We ran revTPSS on a sheet of MoS<sub>2</sub> (+4.5% in-plane biaxial strain) (remark: without LO-TO splitting) and found that its top zone-centre optical mode is 448 cm⁻¹.
When BaEuRu<sub>4</sub>Al<sub>6</sub> in P6/mmm, no. 191 is calculated with DFT-PBEsol, the net magnetic moment μ is 0.62 μ_B/atom.
When TiSi<sub>2</sub> in Fm-3m, no. 225 is calculated with DFT-PBEsol, the average volume per atom is 16.9 Å³ per atom. Experimentally, TiSi2 (Fddd) has a volume of 14.14 Å³/atom (diffraction).
We ran PBE+D3(BJ) on TlGaSeTe in P3m1, no. 156 (remark: doubtful: the gap is so narrow that the bands may be crossed or inverted) and found that its calculated minimum vertical band gap is 0.349 eV.
We ran BLYP on Ta<sub>2</sub>Nb<sub>3</sub>VN<sub>6</sub> in P3m1, no. 156 (ordered, space group P3m1, 5% unlike pairs) (remark: doubtful: it includes the strain energy of another functional's geometry) and found that its formation energy from the elements is -1.24 eV per atom.
We ran DFT-PBE on PtCrO2 in C2/m and found that its average nearest-neighbor distance at the 2-coordinate Pt site is 2.027 Å.
We ran DFT-PBE on NbRu<sub>3</sub>O<sub>8</sub> in Cmmm, no. 65 and found that its largest Ru–ligand distance in the first coordination shell is 2.032 Å.
We ran rigid-ion Morse (force field) on MgO in Fm-3m and found that its average volume per atom is 9.5 Å³ per atom. Experiment gives it a volume of 9.31 Å³/atom (296 K, diffraction).
We ran DFT-PBEsol on Sn4GeSi3 in Pmm2 (-2.4% biaxial strain in the (010) plane) and found that its calculated E<sub>g</sub> is 0.00 eV.
We ran DFT-PBEsol on TaC in P63/mmc (on the lattice of TaN) and found that its calculated E<sub>g</sub> is 0.00 eV.
When ordered Cd<sub>0.25</sub>Zn<sub>0.75</sub>S<sub>0.5</sub>Se<sub>0.5</sub> in P3m1, no. 156 (at 8 GPa) is calculated with Stillinger-Weber (force field), the average volume per atom is 20.5 Å³ per atom.
When α-Sr3P2O8 in R-3m (-1% uniaxial strain along [11-20]) is calculated with DFT-PBEsol, the orientationally averaged effective hole mass (harmonic average) is 1.947 m0, the strain energy is 0.496 meV per atom and the axial stress under uniaxial loading (tensile positive) is -1.213 GPa.